Experiment gives unstrained SnSe (Fm-3m) a volume of 27.27 Å³/atom (diffraction). With DFT-LDA, we obtain for rock-salt tin(II) selenide (+0.75% biaxial strain parallel to (001)) a volume of 26 Å³/atom.

As measured, unstrained KCdSb (tetragonal, P4/nmm) has a = 4.778, c = 8.277 Å (powder XRD). Calculations on tetragonal KCdSb (space group P4/nmm) (+1% biaxial strain parallel to (001)) with DFT (PBEsol) yield a lattice constant a of 4.836 Å, a lattice constant c of 8.095 Å, a density of 4.795 g/cm³, a mean distance to the nearest neighbour of 3.162 Å, a shortest distance from Sb to its first shell of neighbours of 2.957 Å and a longest distance from Sb to its first shell of neighbours of 2.957 Å.

With DFT-LDA, we obtain for tetragonal ordered InP₀.₂As₀.₈ (space group I-4) a formation energy of -0.2 eV/atom.

With PET-OMAD-S (machine-learned potential), we obtain for hexagonal ZrMoN₂ (space group P-6m2) (+1% biaxial strain parallel to (0001)) an energy relative to the unstrained cell of 3.897 meV/atom and a mean in-plane stress, positive in tension of 4.849 GPa.

With DFT (PBE), we obtain for orthorhombic In₂Ga₂AlN₅ (space group C222₁) (-1% uniaxial deformation along [010]) a mean electron effective mass of 0.11 m_e.

Calculations on MoRu2 (space group Fd-3m) with PET-MAD-S 1.6 (machine-learned potential) yield a volume of 15 Å³/atom.

Calculations on tetragonal CuScF₂Br₂ (space group P4mm) with BLYP yield a computed band gap of 0.0 eV.

With SCAN, we obtain for rhombohedral Hf₂ZrCN (space group R3m) (-1% biaxial strain parallel to (0001)) a volume of 14 Å³/atom.

With HSE06@PBE, we obtain for hexagonal germanium monotelluride (space group P6₃/mmc) (at the lattice parameters of SnTe) a computed smallest direct gap of 1.093 eV.

With r2SCAN meta-GGA, we obtain for monoclinic TaVO₅ (space group Pm) (under 1.5 GPa pressure) a hole mass (harmonic mean over directions) of 1.945 m_e.

Calculations on rock-salt zirconium mononitride (-3% biaxial strain parallel to (001)) with DFT-LDA yield a density of states within about 0.2 eV of the Fermi level of 0.300 states/eV per atom, a mean Fermi velocity of 10.82 10⁵ m/s, an energy relative to the unstrained cell of 50.76 meV/atom and a mean in-plane stress, positive in tension of -25.28 GPa.

With GFN1-xTB (tight binding), we obtain for tetragonal GeSi₂ (space group I-4m2) (+1% biaxial strain parallel to (001)) a computed smallest direct gap of 0.522 eV.